{"compound": "CuLi2Sb", "space_group": "F-43m, #216", "method": "PBEsol0", "computed smallest direct gap [eV]": 2.138}
{"compound": "InAlO3", "space_group": "R32", "system": "+2% biaxial strain in the (10-10) plane", "method": "GLLB-SC", "computed smallest direct gap [eV]": 4.844}
{"compound": "ordered Al0.5In0.5N", "space_group": "Cm, #8", "system": "+1.5% biaxial strain in (001), no Poisson relaxation", "method": "DFT-HSE06", "computed smallest direct gap [eV]": 2.228, "experimental value": "Al0.5In0.5N (alloy, wurtzite, P63mc): optical gap = 2.56 eV (film, sputtered on sapphire, degenerate n-type 10^20-10^21 cm-3, Burstein-Moss shifted)"}
{"compound": "ordered Hf0.75Ti0.25S2", "space_group": "P2/m, #10", "system": "under biaxial strain of +1.5% in the (001) plane", "method": "DFT-HSE06", "computed smallest direct gap [eV]": 1.136}
{"compound": "tetragonal CaCl2", "system": "6 GPa", "method": "DFT-r2SCAN", "computed smallest direct gap [eV]": 5.950, "experimental value": "CaCl2 (Pnnm) at ambient pressure: band gap = 10.5 eV (single crystal, XPS and quantum yield)"}
{"compound": "TiLi4O4", "space_group": "Cmcm, #63", "system": "uniaxial strain ∥ [001]: +0.5%", "method": "HSE03", "computed smallest direct gap [eV]": 6.132}
{"compound": "ordered In0.75Al0.25N", "space_group": "Pm, #6", "method": "DFT-HSE06", "computed smallest direct gap [eV]": 1.447}
{"compound": "SnSi2O6", "space_group": "C2, #5", "system": "sheared by +5.4% between the [001] and [010] axes", "method": "PBE0@PBE", "computed smallest direct gap [eV]": 6.174}
{"compound": "cubic PbCsF3", "system": "2 GPa", "method": "HSE06@PBE", "computed smallest direct gap [eV]": 3.725}
{"compound": "Sc2SeTe2", "system": "isolated sheet", "method": "DFT-HSE06", "computed smallest direct gap [eV]": 2.030}
{"compound": "NaInO2", "space_group": "R-3m", "method": "GW (G0W0 from PBE)", "computed smallest direct gap [eV]": 1.821, "experimental value": "NaInO2 (rhombohedral delafossite, R-3m): band gap = 3.9 eV (powder, diffuse reflectance spectroscopy)"}
{"compound": "ZB GaAs", "system": "under biaxial strain of +1% in the (110) plane", "method": "HSE06@PBE", "computed smallest direct gap [eV]": 1.051, "experimental value": "unstrained GaAs (F-43m): band gap = 1.43 eV (bulk)"}
{"compound": "TiHf2S6", "space_group": "C2/m, #12", "system": "under biaxial strain of +1% in the (001) plane", "method": "LAK", "computed smallest direct gap [eV]": 0.953}
{"compound": "cubic ZrO2", "space_group": "Fm-3m, #225", "method": "r2SCAN+rVV10", "computed smallest direct gap [eV]": 4.261, "experimental value": "ZrO2 (monoclinic, P21/c): smallest direct gap = 5.3 eV (electron energy loss spectroscopy)"}
{"compound": "Li9P2N", "space_group": "R-3m, #166", "method": "GW (G0W0 from PBEsol)", "computed smallest direct gap [eV]": 2.243}
{"compound": "Ga2AlP3", "space_group": "P3m1", "system": "+1.2% biaxial strain in the (0001) plane", "method": "PBE0@PBE", "computed smallest direct gap [eV]": 2.990}
{"compound": "SbAl5PAs5", "space_group": "Cm", "method": "HSE06@PBE", "computed smallest direct gap [eV]": 1.224}
{"compound": "ordered Cd0.75Zn0.25S", "space_group": "P3m1, #156", "method": "MS2", "computed smallest direct gap [eV]": 1.496}
{"compound": "Hf3ZrO8", "space_group": "P-42m", "method": "DFT-HSE06", "computed smallest direct gap [eV]": 6.217}
{"compound": "GeSiN2O", "space_group": "P21, #4", "system": "under biaxial strain of +0.75% in the (100) plane", "method": "HSE06@PBE", "computed smallest direct gap [eV]": 5.069}
{"compound": "Cs4InNbBr12", "space_group": "R-3m", "system": "-0.8% uniaxial strain along [11-20]", "method": "HSE06@PBE", "computed smallest direct gap [eV]": 2.028}
{"compound": "HfMg2GeO6", "space_group": "R3, #146", "method": "HSE06@PBE", "computed smallest direct gap [eV]": 5.478}
{"compound": "AuLiO", "space_group": "Fddd, #70", "system": "under uniaxial strain of -2.25% in the [100] direction, other dimensions fixed", "method": "HSE06@PBE", "computed smallest direct gap [eV]": 1.262}
{"compound": "ordered In0.5Ga0.5S", "space_group": "R3m, #160", "system": "at the lattice parameters of InGaSe2", "method": "LDA (VWN)", "computed smallest direct gap [eV]": 0.385}